Computed values

* Na2CaHfO4 in Cm: HSE06 calculated minimum direct band gap 5.65 eV, calculated Eg^SOC 5.61 eV
* LaTiTaO6 in Cm: r2SCAN+rVV10 calculated minimum direct band gap 4.01 eV
* zircon-type NbBO4: HSE06 calculated minimum direct band gap 4.32 eV
* Ga2BAs2O8(AsO4) in I-4: HSE06 calculated minimum direct band gap 5.85 eV, ρ_calc 3.59 g/cm³, energy above the lowest-energy combination of other phases 26 meV atom⁻¹
* Ba2PbO3 in P2: HSE06 calculated minimum direct band gap 2.76 eV
* Cs2O in Pbcn: r2SCAN+rVV10 calculated minimum direct band gap 1.79 eV; vs experiment: Cs2O (R-3m): smallest direct gap = 2.2 eV (powder, 4.2 K, optical absorption)
* BaAg2GeS4 in I-42m: r2SCAN calculated minimum direct band gap 1.49 eV
* Cs2RbYF6 in Fm-3m: HSE06 calculated minimum direct band gap 8.32 eV, ρ_calc 4.00 g/cm³, energy above the lowest-energy combination of other phases 12 meV atom⁻¹
* Ba3Ti3O6(BO3)2 in P31m: HSE06 calculated minimum direct band gap 4.58 eV, calculated Eg^SOC 4.14 eV
* ordered In0.5Ga0.5S in P-1: HSE06 calculated minimum direct band gap 2.73 eV
* Be(NH2)2 in I-42d: HSE06 calculated minimum direct band gap 5.13 eV
* YbBeF4 in I41/a: HSE06 calculated minimum direct band gap 3.38 eV
* double perovskite Sr2ZnTeO6 in I4/m: HSE06 calculated minimum direct band gap 3.51 eV; vs experiment: Sr2ZnTeO6 (C2/m): band gap = 4.14 eV (powder, 298 K, diffuse reflectance)
* SrZnAsP in Imm2: HSE06 calculated minimum direct band gap 0.61 eV, ρ_calc 4.87 g/cm³
* LiCa2Ta3O10 in I-4m2: HSE06 calculated minimum direct band gap 4.13 eV
* K2Th2P3F in P-6m2: r2SCAN calculated minimum direct band gap 1.29 eV